Computed values

[r2SCAN+rVV10] RbOH·3H2O in P1: D_calc = 2.40 g/cm³, formation energy with respect to competing phases = 13 meV/atom, cohesive energy (E_coh) = 3.58 eV atom⁻¹
[r2SCAN] LiBF4 in I41/amd: cell volume per atom = 10 Å³ per atom [experiment: LiBF4 (P3121): volume 12.67 Å³/atom (200 K, diffraction)]
[r2SCAN+rVV10] RbGeH₃ in P2₁/m: cell volume per atom = 18 Å³ per atom
[r2SCAN] GdPd₂PtB in P4mm: total magnetic moment per atom = 0.0 μ_B/atom
[r2SCAN] LaAg in Pnma: bulk modulus B = 53 GPa [experiment: LaAg (Pm-3m): bulk modulus 48.9 GPa (270 K, from measured elastic constants)]
[r2SCAN] ZrNi₄Sn in F4̄3m: modulus of rigidity = 70.5 GPa, elastic modulus (E) = 187 GPa
[r2SCAN] SrBeAs2 in Imm2: total magnetic moment per atom = 0.0 μ_B/atom
[r2SCAN] KZnP in P213: total magnetic moment per atom = 0.0 μ_B/atom
[HSE06] Rb₂Al₂H₃ in C2/m: calculated band gap E_g = 1.0 eV
[r2SCAN] ScPt₂Ge in P6₃/mmc: modulus of rigidity = 65.5 GPa, elastic modulus (E) = 174 GPa
[r2SCAN] La₂MnRuO₆ in P2₁/c: D_calc = 7.16 g/cm³, cohesive energy (E_coh) = 6.14 eV atom⁻¹, total DOS at the Fermi energy = 0.105 per eV per atom
[PBE] cubic double perovskite Cs₂NaBiF₆: cell volume per atom = 20 Å³ per atom [experiment: volume 19.40 Å³/atom (diffraction)]